Crystal, Symmetry, Case, measured, Theory, Remark, Result
Hg2MgZn7Se2Te8, Cm, -, -, DFT (r2SCAN), -, orientationally averaged effective hole mass (harmonic average) 0.242 m_e
Zr-Ag-In compound ZrAg2In, P4mm, "(110) surface, 9.0 Å thick", -, hybrid DFT (HSE06), -, calculated band gap Eg 0.0 eV
barium indium phosphide BaInP, P4/nmm, "neutral antisite indium on the barium sublattice (In_{Ba}), 24-atom simulation cell, with respect to the elemental phases", -, MACE-MPA-0 (machine-learned potential), -, E_f 2.4 eV
Sr-Mg-Ag compound SrMg2Ag, -, "(001)-oriented film, ~13 Å thick, outermost Mg replaced by Cd", -, hybrid DFT (HSE06), doubtful, DOS within ~0.2 eV of EF 0.423 states/eV per atom
Pt-Al compound Pt5Al, P4/mmm, -, -, MEAM (force field), -, single-crystal elastic constant C44 80.22 GPa; ν_VRH 0.386; longitudinal sound velocity vl (polycrystalline) 4.366 km/s; transverse wave speed cT in a polycrystalline solid 1.883 km/s; Debye temperature (elastic) 257.9 K
B2 TiRu, #221, "Ru-site Er, 1 in 16", -, DFT (PBEsol), -, lattice constant a 3.068 Å; mean distance between the dopant and its 8 nearest neighbours 2.749 Å; volume change per atom 2.161 %
Pd2AuSi4, R-3m, "neutral Si-on-Au antisite, 28-atom cell, from the pure elements", -, hybrid DFT (HSE06), doubtful: it includes the strain energy of another functional's geometry, E_f 0.7 eV
Ca-Y-Pt compound CaY4Pt5, P4/mmm, "(101) surface, 10.2 Å thick", -, DFT (r2SCAN), -, DOS within ~0.2 eV of EF 0.541 states/eV per atom
MnCo5, P4/mmm, "(101) surface, 11.9 Å film", -, hybrid DFT (HSE06), doubtful, workfunction 4.3 eV
wolframite-type nickel tungstate, -, "phosphorus-on-oxygen substitution (P_{O}) (next to 1 Ni and 2 W), 1 in every 16 substituted", "NiWO4 (P2/c): optical gap 3.0 eV (from a Tauc plot that assumes an indirect gap, at room temperature, by optical absorption, on a platelet of compacted powder)", hybrid DFT (HSE06), not the ground state; doubtful, calculated widest band gap in the vicinity of the Fermi level 1.191 eV
Sr-Pt-Au-Sn compound SrPtAuSn2, P4/nmm, -, -, PET-OMAD-S (machine-learned potential), -, ΔHf -0.7 eV per atom
(100)-oriented Rh3BSn surface, P4/mbm, 11.4 Å thick, -, hybrid DFT (HSE06), -, calculated band gap Eg 0.0 eV
(11-20)-oriented ordered YAs0.5Sb0.5 surface, P63/mmc, 10.4 Å thick, -, DFT (PBEsol), -, calculated band gap Eg 0.0 eV
CaMg2P2O8, P-3, -, -, DFT (PBEsol), -, ΔHf -2.8 eV per atom
calcium molybdenum oxide Ca2MoO5, C2, "(100) surface, 12.9 Å thick", -, hybrid DFT (HSE06), -, electron affinity 2.1 eV
NiAs-type titanium monoselenide, -, "indium-on-titanium substitution (In_{Ti}), 1 in every 18 substituted", -, r2SCAN+D3(BJ), -, DOS within ~0.4 eV of EF 0.660 states/eV per atom
NbO2, P21/c, "(001) surface, 10.1 Å film", -, hybrid DFT (HSE06), doubtful: this k-mesh is coarse for a metal, electron affinity 3.9 eV
Ta-Mo compound Ta7Mo, P2/m, "neutral antisite tantalum on the molybdenum sublattice (Ta_{Mo}), 32-atom simulation cell, Ta-rich chemical potentials", -, r2SCAN+SOC, doubtful: it includes the strain energy of another functional's geometry, E_f -0.1 eV
iridium magnesium cadmium silicide Ir8Mg5CdSi2, Amm2, -, -, DFT (r2SCAN), -, DOS within ~0.4 eV of EF 0.338 states/eV per atom; mixing energy relative to Ir4Cd3Si and Ir4Mg3Si in the I4/mmm structure -9.608 meV atom⁻¹
Ti-Zn-Ga compound Ti5Zn2Ga5, C2/m, "tantalum-on-titanium substitution (Ta_{Ti}) (next to 6 Ga, 2 Ti and 4 Zn), x_Ta = 20%", -, DFT (r2SCAN), -, lattice constant a 13.66 Å; unit-cell edge length b 4.078 Å; unit cell dimension c 8.501 Å; mean distance between the dopant and its 12 nearest neighbours 2.814 Å; volume change per atom 0.353 %
Al3InGe4O14, R-3m, -, -, TM, -, V/N 10 Å3/atom
strontium zinc arsenide SrZn2As2, I4/mmm, "(100) surface, 8.0 Å thick", -, hybrid DFT (HSE06), -, calculated minimum direct energy gap 0.640 eV
chalcopyrite cadmium germanium arsenide, -, "sulfur-on-arsenic substitution (S_{As}), 1 in every 16 substituted", -, DFT (r2SCAN), -, ΔE_sub 0.1 eV
copper mercury gallium telluride CuHg2GaTe4, I-42m, "nickel-on-copper substitution (Ni_{Cu}), 1 in every 4 substituted", -, hybrid DFT (HSE06), -, calculated widest band gap in the vicinity of the Fermi level 0.464 eV; calculated highest occupied to lowest unoccupied eigenvalue gap 0.464 eV; total spin magnetic moment of the cell 1 Bohr magnetons; largest local spin magnetic moment μ_spin 0.938 Bohr magnetons
SbGaSe2Te, -, "bromine-on-selenium substitution (Br_{Se}) (2-fold site) in a sheet, 1 in every 8 substituted", -, DFT (PBEsol), -, lattice constant a 3.956 Å; unit-cell edge length b 6.960 Å; z_max − z_min of the atomic positions 6.703 Å; mean distance between the dopant and its 2 nearest neighbours 2.761 Å; areal strain based on area per atom 1.258 %
Ta-Mn-Al compound TaMn5Al4, P4/mmm, -, -, DFT (r2SCAN), doubtful, Hill-averaged shear modulus GH 50.46 GPa; VRH-averaged elastic modulus E 128.7 GPa; single-crystal elastic constant C11 123.5 GPa; single-crystal elastic constant C12 105.1 GPa; single-crystal elastic constant C13 69.78 GPa; single-crystal elastic constant C33 128.1 GPa
Ag-Cu compound Ag2Cu7, I4/mmm, "(110) surface, 5.8 Å thick", -, DFT (r2SCAN), -, surface energy 1.4 J m⁻²
wolframite-type scandium niobate, P2/c, "germanium-on-niobium substitution (Ge_{Nb}), 1 in every 8 substituted", -, DFT (r2SCAN), -, total spin magnetic moment of the cell 1 Bohr magnetons; largest local spin magnetic moment μ_spin 0.329 Bohr magnetons
CdMn2Br6, P-31m, "sheet, 1 layer", -, BEEF-vdW, -, largest local spin magnetic moment μ_spin 4.455 Bohr magnetons
(010)-oriented FeAsTe surface, P21/c, 6.0 Å thick, -, hybrid DFT (HSE06), -, calculated minimum direct energy gap 1.417 eV
AuCuIn4, P4/mmm, "(101) surface, 14.8 Å film", -, DFT (PBEsol), -, workfunction 4.1 eV
yttrium scandium sulfide YSc2S3, P-3m1, "(10-10) surface, 12.9 Å thick", -, BEEF-vdW, -, workfunction 3.9 eV